Simulation summary

La$_{2}$NiZnO$_{6}$ (lanthanum nickel zinc oxide) in R$\bar{3}$ ([0001] axis strained uniaxially by -1.5%) was studied in PBEsol (remark: doubtful), where its static relative permittivity equals 26.5.
When MgO (phase not stated) is measured, the static permittivity is 9.65 (298 K, at 100 Hz). Within PBE+D3(BJ), h-MgO in P63/mmc is found to have a static relative permittivity of 7.2.
Experimentally, CaZrO3 (perovskite, Pnma) has a static permittivity of 28 (ceramic). CaZrO3 in P4mm was studied in PBEsol, where its static relative permittivity equals 39.9.
Within PBE, LiAsF$_{6}$ in R$\bar{3}$ is found to have a static relative permittivity of 6.0.
Experiment gives NaNbO3 (perovskite, Pbcm) a static permittivity of 350. NaNbO$_{3}$ (sodium niobium oxide) in Amm2 was studied in PBEsol, where its static relative permittivity equals 216.5.
In3AlP4 in R3m (+2% biaxial strain in the (0001) plane, other dimensions held) was studied in PBEsol (remark: doubtful), where its static relative permittivity equals 14.0.
MgZnO$_{2}$ (magnesium zinc oxide) in P4/mmm ([110] axis strained uniaxially by -1.6%) was studied in PBE, where its static relative permittivity equals 17.8.
GaAl5As6 in Pmm2 was studied in r²SCAN, where its static relative permittivity equals 10.7.
Within LDA, BHfN$_{2}$Cl in I$\bar{4}$m2 is found to have a static relative permittivity of 15.8.
In experiments on ZrSiO4 (phase not stated), the static permittivity is 12 (293 K). Within PBE, ZrSiO4 in F-43m is found to have a static relative permittivity of 4.2.
Measurements on unstrained CaF2 (fluorite, Fm-3m) find a static permittivity of 6.8. Within r²SCAN, CaF2 in Fm-3m (+4.5% shear strain between [001] and [110]) is found to have a static relative permittivity of 7.2.
When unstrained C (diamond, Fd-3m) is measured, the static permittivity is 5.5. Within PBEsol, C in Fd$\bar{3}$m (under biaxial strain of +3% in the (001) plane, other dimensions fixed) is found to have a static relative permittivity of 6.0.
Within PBE+D3(BJ), 2H-WSSe (strained +1.8% in shear between [0001] and [11$\bar{2}$0]) is found to have a static relative permittivity of 12.6.
Within PBEsol, CuAlCl$_{4}$ (copper aluminum chloride) in P$\bar{4}$2c ([001] axis strained uniaxially by +0.5%) is found to have a static relative permittivity of 4.6.
CdBeSSe in P3m1 was studied in PBE (remark: doubtful), where its static relative permittivity equals 10.5.
Within PBEsol, InScN$_{2}$ (indium scandium nitride) in R3m (cell parameters taken from InAlN$_{2}$) is found to have a static relative permittivity of 11.0.
Within PBEsol, HfTiZr$_{2}$O$_{8}$ (hafnium titanium zirconium oxide) in I$\bar{4}$2m ((001)-plane biaxial strain: +1.5%) is found to have a static relative permittivity of 43.0.
Within PBEsol, TiSi$_{2}$O$_{6}$ in C2 (under biaxial strain of +1% in the (100) plane, other dimensions fixed) is found to have a static relative permittivity of 5.5.
Measurements on Al2O3 (R-3c) find a static permittivity of 9.5 (α, corundum, at 1 MHz). Within PBEsol, alpha-Al2O3 in R-3c is found to have a static relative permittivity of 10.2.
ScGaN$_{2}$ (scandium gallium nitride) in R$\bar{3}$m was studied in PBEsol, where its static relative permittivity equals 46.2.
When unstrained ZnS (phase not stated) is measured, the static permittivity is 8.32 (298 K, component 11, clamped, at 10 kHz). wurtzite ZnS in P6$_{3}$mc (under biaxial strain of -2.4% in the (0001) plane, other dimensions fixed) was studied in PBEsol, where its static relative permittivity equals 8.4.
Within PBEsol, GeSiO4 in P21212 (+2.4% biaxial strain in the (100) plane) is found to have a static relative permittivity of 13.6.
Experiment gives unstrained BP (zincblende, F-43m) a static permittivity of 11 (300 K). wurtzite BP in P63mc (+2% biaxial strain in the (0001) plane) was studied in PBE, where its static relative permittivity equals 9.2.
Experimentally, unstrained SrPbTi2O6 (alloy, P4mm) has a static permittivity of 813 (298 K, dielectric measurement at 100 Hz). SrPbTi$_{2}$O$_{6}$ (strontium lead titanium oxide) in P4mm (cell parameters taken from CaPbTi$_{2}$O$_{6}$) was studied in PBE, where its static relative permittivity equals 33.4.
Al$_{3}$P$_{2}$As in P3m1 was studied in PBE, where its static relative permittivity equals 10.8.
MgCd$_{2}$STe$_{2}$ in Imm2 (under biaxial strain of +3% in the (100) plane, other dimensions fixed) was studied in PBE (remark: doubtful), where its static relative permittivity equals 12.0.
half-Heusler TiCoSb ([110] axis strained uniaxially by -2.4%) was studied in PBEsol, where its static relative permittivity equals 30.2.
SiGe$_{2}$N$_{4}$ in I$\bar{4}$2d (under biaxial strain of -1.5% in the (001) plane, other dimensions fixed) was studied in PBEsol, where its static relative permittivity equals 11.2.
Within PBEsol, CsO (cesium oxide) in Immm is found to have a static relative permittivity of 7.7.
AlBN2 in R3m was studied in PBEsol, where its static relative permittivity equals 10.1.
InF$_{3}$ (indium fluoride) in Pm$\bar{3}$m was studied in PBE, where its static relative permittivity equals 5.9.
CaCN$_{2}$ in R$\bar{3}$m ([11$\bar{2}$0] axis strained uniaxially by -2.4%) was studied in PBE, where its static relative permittivity equals 8.3.